Calculated properties

When Mn2CoGa (F-43m) is measured, the saturation moment per atom is 0.5125 μB (polycrystal, 5 K, SQUID VSM magnetisation). Calculations on orthorhombic Mn2CoGa (space group Ama2) with DFT (r2SCAN) yield a largest atomic moment of 3.50 μB, a magnetisation of 0.00 T, a size of the spin polarisation at Fermi level of 0.0 % and a lead of parallel spins over the best other order of -36 meV per magnetic atom.

Calculations on trigonal Zn2P2Se6 (space group P-31m) with hybrid DFT (HSE06) yield a computed band gap of 2.0 eV.

With DFT (r2SCAN), we obtain for hexagonal Zr3NiPd2Al3 (space group P-62m) a formation energy of -0.8 eV/atom.

Calculations on cubic Pt2ZrAl (space group Fm-3m) with DFT (r2SCAN) yield a volume of 17 Å³/atom.

As measured, SiC (R3m) has a volume of 10.36 Å³/atom (diffraction). With DFT (PBE), we obtain for SiC (space group R-3) a volume of 12 Å³/atom.

With DFT (r2SCAN), we obtain for CuBeP (space group F-43m) a magnetic moment of 0.0 μB/atom.

Calculations on tetragonal Na4SrSI4 (space group P42/m) with DFT (r2SCAN) yield a formation energy of -1.6 eV/atom.

Calculations on orthorhombic Ba2YF7 (space group Immm) with DFT (r2SCAN) yield a magnetic moment of 0.0 μB/atom.

With r2SCAN+U with independent particles and HSE06's gap, at long wavelengths, we obtain for cubic Ni7O8 (space group Fm-3m) (gap: HSE06, wavelength: 589, thickness: 500) a long-wave refractive index by independent particles of 2.34 and a long-wave birefringence by independent particles of 0.001.

Calculations on TlCu2I3 (space group Cmcm) with hybrid DFT (HSE06) yield a computed least direct gap of 2.88 eV.

With r2SCAN+rVV10, we obtain for hexagonal K2ScTe2F (space group P63/mmc) a formation energy of -1.9 eV/atom.

With PET-OMat, harmonic (on a structure that the potential relaxed and DFT didn't), we obtain for rhombohedral Cs2U3Ge2O13 (space group R-3m) a lowest optical phonon at Γ (negative if imaginary) by a learned potential of -53 cm⁻¹, a highest phonon at Γ without the LO shift by a learned potential of 892 cm⁻¹, a lowest phonon among the waves that double the cell (negative if imaginary) by a learned potential of -72 cm⁻¹, a most imaginary phonon (negative, or 0 if there is none) by a learned potential of -72 cm⁻¹ and a top of the phonon spectrum by a learned potential of 892 cm⁻¹.

With DFT (PBE), we obtain for orthorhombic CaPtAl (space group Pnma) a density of 7.16 g/cm³, an energy above competing phases of -23 meV/atom, a cohesive energy of 4.59 eV/atom and a states at Fermi level of 0.47 per eV per atom.

With DFT (r2SCAN), we obtain for hexagonal Th5Sn3 (space group P63/mcm) a computed band gap of 0.0 eV.

Calculations on rhombohedral Na5Ti3O8 (space group R-3m) with r2SCAN+rVV10 (remark: the magnetic order is undecided) yield a magnetic moment of 0.0 μB/atom.

With hybrid DFT (HSE06), we obtain for orthorhombic CaNb2O4 (space group Pnnm) a computed least direct gap of 1.99 eV.